Calculated properties

Compound  Space group  expt.  Functional  Volume [Å³ per atom]
tetragonal KCN  No. 107  -  r²SCAN  22.2
monoclinic LaH(CN₂)  No. 11  -  GGA-PBEsol  12.7
monoclinic BiFeSiO₅  No. 15  -  r²SCAN  11.9
monoclinic NaAl(CO₃)₂  No. 15  -  r²SCAN+rVV10  9.7
orthorhombic Yb₂NiH  No. 63  -  r²SCAN  18.5
rhombohedral Cs₂Au₃S₂I  No. 166  -  GGA-PBE  40.2
monoclinic Cu₂CrSnSe₄  No. 6  -  r²SCAN  21.3
rhombohedral Na₃ScO₂(N₃)₂  No. 166  -  r²SCANh  12.3
Y2Te3  Fddd  -  HSEsol  33.9
hexagonal Tl₃TaS₄  No. 173  Tl3TaS4 (I-43m): volume = 28.20 Å³/atom (diffraction)  GGA-PBE  39.0
tetragonal CuInSnSe₄  No. 82  -  HSEsol  25.7
Ta3NbOs4Ga2  R-3m  -  r²SCAN  15.5
TbCu3Fe4O12  Im-3  volume = 9.81 Å³/atom (300 K, diffraction)  r²SCAN+U  10.0
MnNi4P  Pmn21  -  r²SCAN  11.3
tetragonal InSnPN₄  No. 82  -  r²SCAN  13.8
hexagonal LaAuSn  No. 186  -  r²SCAN  29.2